PBEsol run on Ba2ZrHfO6 (space group P4/mmm, tetragonal), neutral barium interstitial (Ba(i)), 30 atoms per supercell finished: calculated energy of the lowest unoccupied state relative to the highest occupied state = 0.000 eV
revTPSS run on Li2IrReO6 (space group R-3, rhombohedral), neutral rhenium vacancy (V(Re)), 40 atoms per supercell (remark: doubtful: the moment doesn't fit the electron count, so bands are partly filled on this k-mesh) finished: calculated energy of the lowest unoccupied state relative to the highest occupied state = 0.000 eV
LDA run on Sc2InGa3Al6P12 (space group P1, triclinic) finished: average nearest-neighbor distance around Sc (CN = 4) = 2.493 Å
PBEsol run on L10 PtFe (space group P4/mmm, tetragonal) (remark: not the ground state) finished: a-axis length = 2.700 Å, lattice constant c = 3.653 Å; vs lab value: a = 2.72, c = 3.72 Å (tetragonal, primitive tetragonal cell, X-ray powder diffraction)
PET-MAD-S 1.6 (machine-learned potential) run on Rb4HCl3 (space group P4/mmm, tetragonal) finished: lowest zone-centre optic mode frequency (negative when imaginary) = 30.61 1/cm
r²SCAN run on Sn3Ge5 (space group R3, rhombohedral) finished: a-axis length = 10.35 Å, lattice constant c = 6.467 Å, mass per unit volume = 5.977 g/cm^3, average nearest-neighbor distance ⟨d_NN⟩ = 2.569 Å, average nearest-neighbor distance around Ge (CN = 4) = 2.604 Å
r²SCAN run on Hf4ZrN5 (space group I4/mmm, tetragonal) finished: ΔH_f = -1.99 eV atom⁻¹
PBE+D3(BJ) run on rhombohedral InSe, tin incorporated on the indium sublattice (Sn(In)) (site 2 of 2), 1 out of 14 finished: a-axis length = 4.036 Å, lattice constant c = 24.80 Å, average distance from the dopant site to its 4 nearest neighbors = 2.754 Å, change in average atomic volume = 0.071 %
MACE-MPA-0 (machine-learned potential) run on PdPtSi2 (space group Pmn21), (100) surface, 3.6 Å film finished: surface energy σ = 1.11 J m-2
LDA run on PdS2 (space group Pbca), neutral Pd vacancy, 24-atom cell, S-rich finished: formation energy E_f = 0.20 eV
r²SCAN run on HfSiS (space group P4/nmm, tetragonal), neutral sulfur vacancy (V(S)), biaxially strained by -1% in the (001) plane, supercell of 24 atoms, pure-element chemical potentials (remark: doubtful: it includes the strain energy of another functional's geometry) finished: formation energy E_f = 3.66 eV
PBE run on NiSbS (001) (space group P2_13, cubic), d_slab = 8.8 Å finished: electronic DOS in a window of about ±0.2 eV centered on the Fermi energy = 0.448 states/eV per atom
PBEsol run on ScInN2 (space group R-3m, rhombohedral) finished: average volume per atom = 11.9 Å3/atom
PBE run on eta2-AlCu (space group C2/m), Si substituting for Al (next to 5 Al and 6 Cu), 1 in 15 finished: electronic DOS in a window of about ±0.4 eV centered on the Fermi energy = 0.222 states/eV per atom
PBEsol run on MoP (space group P3m1, trigonal), chlorine incorporated on the phosphorus sublattice (Cl(P)), 1 out of 18 finished: substitution energy = 2.89 eV
PET-MAD-S 1.6 (machine-learned potential) run on gamma-Ge3N4 (space group Fd-3m), neutral Ge vacancy (4-fold site), 28-atom cell, N-rich finished: formation energy E_f = 8.24 eV
WC run on W3MoSe8 (space group P-6m2, hexagonal), iron incorporated on the tungsten sublattice (Fe(W)) (site 2 of 2), 1 out of 9 finished: calculated energy of the lowest unoccupied state relative to the highest occupied state = 0.000 eV
PET-MAD-S 1.6 (machine-learned potential) run on ZrNb2C3 (space group Immm, orthorhombic) finished: ΔH_f = -0.81 eV atom⁻¹
PBEsol run on LiPd4AgAl2 (space group R-3m, rhombohedral) finished: ΔH_f = -0.66 eV atom⁻¹
optB88-vdW run on Si7C6Ge (space group Cm, monoclinic) finished: electronic DOS in a window of about ±0.4 eV centered on the Fermi energy = 0.069 states/eV per atom
r²SCAN run on Hf2Ta3NbN6 (space group P-6m2, hexagonal), antimony incorporated on the niobium sublattice (Sb(Nb)), 1 out of 4 finished: electronic DOS in a window of about ±0.4 eV centered on the Fermi energy = 0.292 states/eV per atom
HSE06 run on BiSeI (010) (space group Pnma, orthorhombic), d_slab = 6.3 Å finished: conduction band minimum below the vacuum level = 4.04 eV; vs lab value: BiSeI (Pnma): electron affinity = 4.1 eV (film, UPS ionisation energy minus the measured optical gap)
PBE run on TaW (space group Cmmm, orthorhombic) finished: electronic DOS in a window of about ±0.2 eV centered on the Fermi energy = 0.756 states/eV per atom, average v_F = 6.274 10⁵ m/s
PBE+D3(BJ) run on BiSb3Te6 (space group Cm, monoclinic) finished: a-axis length = 20.12 Å, unit-cell edge length b = 4.300 Å, lattice constant c = 7.457 Å, mass per unit volume = 6.951 g/cm^3, average nearest-neighbor distance ⟨d_NN⟩ = 3.036 Å, conventional unit cell angle β = 97.03 degrees